Calculated properties

When unstrained SnO2 (rutile, P42/mnm) is measured, the band gap is 3.8 eV (powder, UV-vis-NIR diffuse reflectance). We ran GW (G0W0@PBEsol) on rutile SnO2 (P4_2/mnm) (+2% biaxial strain in the (001) plane) and found that its calculated minimum direct band gap is 2.163 eV. We ran DFT-PBE on a sheet of Hg3Ga3Se2STe3 (on the lattice of In3Ga3Se2STe3) and found that its mean density of states in a window of roughly ±0.2 eV centred on E_F is 0.782 states/eV per atom. When CuAl3 (Pm-3m) is calculated with PET-MAD-S 1.6 (machine-learned potential), the average volume per atom is 15 Å3/atom. As measured, IrSn (P63/mmc) has a = 3.988, c = 5.567 Å (NiAs type). When NiAs-type IrSn is calculated with DFT-PBEsol (remark: doubtful), the lattice constant c is 5.595 Å. When Hg2AsBr (P3m1) is calculated with PET-OMAD-S (machine-learned potential), the average volume per atom is 27 Å3/atom. We ran PET-OMat-S (machine-learned potential) on Al2NP (P3m1) (at 15 GPa) (remark: without LO-TO splitting) and found that its top zone-centre optical mode is 722 cm-1. We ran PW91 on ZrGa2-type TiAl2 and found that its mean density of states in a window of roughly ±0.2 eV centred on E_F is 0.427 states/eV per atom. We ran DFT-PBE on a sheet of ordered W0.5Mo0.5Te2 (-2.4% biaxial strain in its plane) and found that its valence band maximum below the vacuum level is 4.7 eV. We ran DFT-r2SCAN on Tl6Sb5Bi (P-4m2) (-3% uniaxial strain along [100]) and found that its mean density of states in a window of roughly ±0.4 eV centred on E_F is 0.155 states/eV per atom, its strain energy E_s is 4.239 meV/atom and its uniaxial tensile stress (negative in compression) is -1.139 GPa. When In2AlN2As (Imm2) is calculated with SCAN, the mean density of states in a window of roughly ±0.2 eV centred on E_F is 0.023 states/eV per atom. We ran DFT-PBE on Li2NbSbO6 (R3) (remark: doubtful) and found that its reciprocal of the direction-averaged inverse hole effective mass is 2.542 mₑ. We ran PBE+U on LiMg6CrO8 (P4/mmm) and found that its total magnetic moment per atom is 0.2 μB/atom. We ran DFT-PBEsol on Lu2MoN2O2 (P-6m2) and found that its total magnetic moment per atom is 0.1 μB/atom. We ran PET-OMat-S+D3(BJ) (machine-learned potential) on In5GaP6 (P3m1) and found that its formation energy is -0.2 eV/atom. Experiment gives InN (P63mc) a volume of 15.39 Å³/atom (diffraction). When rock-salt InN (Fm-3m) is calculated with DFT-PBE, the average volume per atom is 13 Å3/atom. When ordered PtS0.5Se1.5 (P2/m) is calculated with r2SCAN+rVV10, the calculated band gap is 0.0 eV. When MgCo6Ge6 (P6/mmm) (-1.5% biaxial strain in the (0001) plane) is calculated with PET-OMAD-S (machine-learned potential), the strain energy E_s is 6.238 meV/atom and the mean in-plane stress σ_∥ (positive = tensile) is -5.407 GPa. When Ga2Al2AsSb3 (R3m) (-2.25% uniaxial strain along [0001]) is calculated with DFT-PBEsol, the reciprocal of the direction-averaged inverse hole effective mass is 0.108 mₑ, the strain energy E_s is 4.347 meV/atom and the uniaxial tensile stress (negative in compression) is -2.258 GPa. In the lab, Au (Fm-3m) shows a transverse speed of sound of 1.2 km/s (polycrystal, 295 K) and a Debye temperature of 162 K (calorimetric, limit T to 0 K). In the lab, Au (phase not stated) shows a longitudinal speed of sound of 3.24 km/s (bulk (plate) velocity). When hcp Au (P6_3/mmc) is calculated with DFT-PBEsol, the polycrystalline P-wave velocity is 3.335 km/s, the polycrystalline shear wave velocity is 1.254 km/s and the θ_D from the mean sound velocity is 164.7 K. We ran DFT-PBEsol on TaMnPb2Si2 (C2/m) and found that its mean density of states in a window of roughly ±0.2 eV centred on E_F is 0.596 states/eV per atom, its spin polarization P close to the Fermi level is -25.66 % and its maximum atom-resolved spin moment is 3.417 Bohr magnetons. When CoNiSi2 (Pmm2) is calculated with DFT-PBE, the length of lattice vector a is 2.907 Å, the lattice parameter b is 3.320 Å, the lattice constant c is 4.747 Å, the ρ is 6.299 g cm⁻³, the average nearest-neighbor distance is 2.356 Å and the min. Ni–1NN distance is 2.365 Å. We ran DFT-PBE on MnP-type FeP (Pnma) (+3% biaxial strain in the (010) plane) (remark: doubtful) and found that its mean density of states in a window of roughly ±0.2 eV centred on E_F is 0.165 states/eV per atom. We ran DFT (LDA) on InGaSeTe (P-6m2) (remark: doubtful: the gap is so narrow that the bands may be crossed or inverted) and found that its calculated band gap is 0.0 eV. Experimentally, WSSe (alloy, P63/mmc) has an optical gap of 1.77 eV (1 layer, micro-photoluminescence peak). When WSSe (R3m) is calculated with RPBE, the calculated minimum direct band gap is 1.810 eV.